First-principles data

Crystal & Space group & Case & Theory & Remark & Result & experimental value \\
\hline
ScMnNi2P2 & Pmc21 & (010) surface, 6.9 Å film & DFT (r2SCAN) & - & WF 3.04 eV & - \\
Sb4SeTe5 & P-1 & neutral H interstitial, 30-atom cell, from the pure elements & r2SCAN+rVV10 & doubtful: it includes the strain energy of another functional's geometry & E_f 1.21 eV & - \\
NiPO3 & C2/m & sheet, thickness 1 layer & DFT (LDA) & not the ground state & calculated band gap 0.46 eV & - \\
B2 nickel monoaluminide & Pm-3m & - & DFT (PBEsol) & - & DOS within ~0.2 eV of EF 0.427 states/eV per atom; avg. Fermi velocity vF 6.888 10⁵ m/s & - \\
cubic zinc sulfide & - & - & PET-OMAD-S+D3(BJ) (machine-learned potential) & - & Hill-averaged shear modulus GH 33.04 GPa; E_VRH 87.31 GPa; elastic tensor component C11 107.3 GPa; elastic tensor component C12 68.50 GPa; elastic tensor component C44 47.21 GPa; polycrystalline Poisson's ratio ν (Hill average) 0.321 & shear modulus = 30.9 GPa (isotropic average of measured elastic constants), Young's modulus = 87.6 GPa, C11 = 104.6 GPa (zincblende, 300 K), C12 = 64.6 GPa (cubic), C44 = 44.83 GPa (zinc blende), Poisson's ratio = 0.31 (sphalerite) \\
NbW3Se2S6 & Pm & - & r2SCAN+D3(BJ) & - & ρ 7.178 g/cm^3; mean distance to the closest neighbouring atom 2.441 Å; cell length a 5.855 Å; b lattice parameter 3.248 Å; c-axis lattice parameter 12.21 Å; interaxial angle β in the conventional cell 97.73 deg & - \\
2H-SiGe & - & - & PET-OMat-S (machine-learned potential) & - & atomic volume 21.9 Å³ per atom & - \\
cadmium bromide & - & gallium atom occupying a cadmium lattice site in a sheet, 1/12 substitution & DFT (PBE) & - & substitutional energy 1.13 eV & - \\
Ni2AsBi & P-6m2 & - & DFT (PBEsol) & - & E_form -0.13 eV/atom & - \\
IrCoGe2 & P21 & - & MACE-MPA-0 (machine-learned potential) & - & lowest ω_opt(Γ) (< 0 if imaginary) 72.08 cm-1 & - \\
MgZn4SSe4 & Cm & iodine atom occupying a selenium lattice site (site 3 of 4), 1/12 substitution & PW91 & doubtful: it includes the strain energy of another functional's geometry & substitutional energy 1.91 eV & - \\
TiMoCo (0 1 0) & Ima2 & 5.8 Å thick film & EAM (force field) & - & specific surface energy 2.05 J/m^2 & - \\
CaF2-type nickel disilicide & - & neutral missing silicon atom, periodic cell with 24 atoms & DFT (PBE) & - & mean outward relaxation of the nearest neighbours around the defect 0.047 Å; greatest distance moved by any host atom 0.060 Å & - \\
chromium gallium carbide MAX phase & - & nitrogen atom occupying a carbon lattice site, 25% N doping & DFT (LDA) & - & DOS within ~0.4 eV of EF 0.924 states/eV per atom & - \\
In2Ga4SeS5 & Cm & - & r2SCAN+D3(BJ) & - & mean layer spacing 8.008 Å & - \\
Sc4CN3 & Pm-3m & - & DFT (PBEsol) & - & polycrystalline longitudinal sound velocity 9.556 km s⁻¹; vt (polycrystal) 5.755 km s⁻¹; ΘD (elastic) 839.7 K & - \\
Ga2AlBi3 (1 0 0) & I-4m2 & 6.7 Å thick film & DFT (PBEsol) & - & WF 4.43 eV & - \\
Ga2NAs (11-20) & P3m1 & 7.1 Å thick film & DFT (PBEsol) & - & electron affinity χ 4.37 eV & - \\
B2CTe & P3m1 & sheet, 3 layers & DFT (r2SCAN) & doubtful: differences from other cells or methods may come from unequal k-meshes, smearings or other settings & DOS within ~0.2 eV of EF 0.234 states/eV per atom & - \\
NaSrP (10-10) & P-62m & 20.0 Å thick film & PBE0@PBE & - & ionisation energy 3.52 eV & - \\
YIn3 & - & (111) film, roughly 10 angstroms thick & WC & doubtful & DOS within ~0.2 eV of EF 0.471 states/eV per atom & - \\
HfZrGe2O8 & I-4 & fluorine atom occupying an oxygen lattice site (site 1 of 2), 1/16 substitution & DFT (PBE) & - & M_tot per cell 1 μB; largest local magnetic moment (spin contribution) 0.747 μB & - \\
boron phosphide & P63/mmc & sheet, 4-layer stack & rVV10 & - & electron affinity χ 5.00 eV & - \\
Cu3Al & P21/m & neutral missing copper atom (next to 1 Al and 11 Cu), Cu-rich case, periodic cell with 32 atoms & SevenNet-l3i5 (machine-learned potential) & - & E_f 1.07 eV & - \\